Computed values

When unstrained GeS2 (phase not stated) is measured, the density is 3.01 g/cm³. At the HSE level, germanium disulfide (GeS2) (P3_121) ((0001) plane strained biaxially by +0.75%) shows a unit-cell edge length a of 5.958 Å, a c of 6.995 Å, a volumetric mass density of 3.168 g/cm3, a nearest-neighbor distance averaged over all atoms of 2.228 Å, a d_min(Ge–first shell) of 2.228 Å and a distance from germanium to the furthest atom in its first coordination sphere of 2.242 Å.
According to r2SCAN+D3(BJ), ZrSnBr8 (P2) has a wavenumber of the lowest-lying optical phonon at the Brillouin zone centre (negative if imaginary) of 31.40 cm-1.
According to WC, CN (Pnnm) has a calculated Eg (direct) of 4.689 eV.
According to r²SCAN, InSc2Zr (P4/mmm) has a density of states N(E) averaged over approximately EF ± 0.2 eV of 0.862 states/eV per atom, an average band velocity magnitude at EF of 3.212 10⁵ m/s, a Drude ħω_p (rms average over x, y and z) of 3.767 eV, a basal-plane Drude plasma energy ħω_p of 4.273 eV, a c-axis unscreened plasma energy of 2.460 eV and a direction-averaged resistivity scaling figure of merit (ρ0λ) of 13.87 10⁻¹⁶ Ω m².
At the GGA-PBEsol level, TaNb5 (C2/m) shows an average volume per atom of 17.5 Å³ per atom.
At the GGA-PBEsol level, AuSn (Pnma) (remark: without LO-TO splitting) shows a highest Γ-point phonon frequency of 151 cm-1.
At the GGA-PBEsol level, LaAl (P6_3/mmc) (remark: doubtful) shows a density of states N(E) averaged over approximately EF ± 0.2 eV of 0.849 states/eV per atom.
According to GGA-PBEsol, Sc2HfN (Immm) has a bulk modulus B of 107 GPa.
According to HISS, Mg3Hg5S6Se2 (P3m1) has an average volume per atom of 25.2 Å³ per atom.
According to rVV10, LiSe5S3 (P1) has a volumetric mass density of 3.772 g/cm3, a nearest-neighbor distance averaged over all atoms of 2.163 Å, a unit-cell edge length a of 5.383 Å, a lattice parameter b of 6.669 Å, a c of 6.767 Å and an average nearest-neighbor distance for selenium atoms of 2.148 Å.
According to GGA-PBEsol, Cd3Zn2Se2Te3 (Imm2) has a hole conductivity effective mass (directional harmonic mean) of 0.150 m0, a G_VRH of 17.43 GPa, an aggregate Young's modulus Y (VRH) of 46.74 GPa, a VRH Poisson's ratio of 0.341 and an isotropic aggregate VP of 3.537 km s⁻¹.
According to HSE03, Zn8Al (I4/mmm) has a calculated band-gap energy of 0.00 eV.
According to PBE0, BaSrCa4P4 (C2/m) has an isotropic aggregate VS of 2.952 km s⁻¹ and a θD from the mean sound velocity of 315.2 K.
At the r2SCAN+rVV10 level, SrIrZnGa (R3m) shows a density of states N(E) averaged over approximately EF ± 0.2 eV of 0.525 states/eV per atom and an average band velocity magnitude at EF of 4.608 10⁵ m/s.
At the r²SCAN level, Ni5Sn (Cmmm) shows a density of states N(E) averaged over approximately EF ± 0.2 eV of 0.965 states/eV per atom, a degree of spin polarisation around EF of -60.13 % and a maximum atom-resolved spin moment of 0.517 μ_B.
According to r²SCAN, RbCoSe2 (I-4m2) has an average volume per atom of 25.2 Å³ per atom.
At the HSE level, Cd4SiGeO8 (F-43m) shows a calculated band-gap energy of 2.59 eV.
Experimentally, YAg (Pm-3m) has a volume of 23.52 Å³/atom (diffraction). According to HSE, YAg (P63/mmc) has an average volume per atom of 27.3 Å³ per atom.
According to HSE, In3AlGa3SbAs6 (Cm) has a hole conductivity effective mass (directional harmonic mean) of 0.122 m0 and a mixing energy relative to In3Ga4SbAs6 and In3Al4SbAs6 in the Cm structure of -0.631 meV per atom.
According to PET-OMAD-S (machine-learned potential), AlTaGe (P4/nmm) has an elastic constant C44 of 67.99 GPa and a VRH Poisson's ratio of 0.352.
According to vdW-DF, CoNi3Pd2 (P2/m) has a magnetization M of 0.72 Bohr magnetons per atom.
At the WC level, MgHg4Se4Te (I-4m2) ((001) plane strained biaxially by +3.6%) shows a strain energy per atom of 7.636 meV per atom and a mean biaxial stress (tension positive) of 1.102 GPa.
At the HSE level, Ag2CuGaF6 (C2/m) (remark: doubtful: it relaxed to a cell whose proportions differ from the given one's by over 8%) shows a calculated Eg (direct) of 2.795 eV and a hole conductivity effective mass (directional harmonic mean) of 4.235 m0.
At the r²SCAN level, Nb2MoRu4Rh (P4/mmm) shows a density of states N(E) averaged over approximately EF ± 0.2 eV of 1.022 states/eV per atom.
At the rVV10 level, S (P3221) (+0.75% uniaxial strain along [0001]) (remark: doubtful: it relaxed to a cell whose proportions differ from the given one's by over 8%) shows a wavenumber of the lowest-lying optical phonon at the Brillouin zone centre (negative if imaginary) of 14.99 cm-1.
At the GFN1-xTB (tight binding) level, Al3PAs2 (P3m1) shows a wavenumber of the lowest-lying optical phonon at the Brillouin zone centre (negative if imaginary) of 45.70 cm-1.
According to GGA-PBEsol, Na3MnH6 (R-3) (-3.6% biaxial strain in the (11-20) plane, other dimensions held) has a wavenumber of the lowest-lying optical phonon at the Brillouin zone centre (negative if imaginary) of -78.70 cm-1.
According to GGA-PBEsol, Sr6In2GaSi3 (C2) has a ΔEf of -0.46 eV per atom.
As measured, unstrained SrIn2O4 (tunnel structure, Pnma) has a band gap of 3.6 eV. According to M05, calcium ferrite-type strontium indate ((010) plane strained biaxially by -2%) has a calculated band-gap energy of 4.55 eV.
In the lab, NiSi2 (Fm-3m) shows a volume of 13.17 Å³/atom (diffraction). At the MACE-MPA-0 (machine-learned potential) level, nickel disilicide (NiSi2) (Fm-3m) shows an average volume per atom of 13.5 Å³ per atom.
At the GGA-PBEsol level, Sc2ZnHfO6 (R3) shows an electron band mass of 1.46 m0.
According to GGA-PBEsol, Cd6STe5 (C222) has an isotropic aggregate VS of 1.587 km s⁻¹ and a θD from the mean sound velocity of 166.7 K.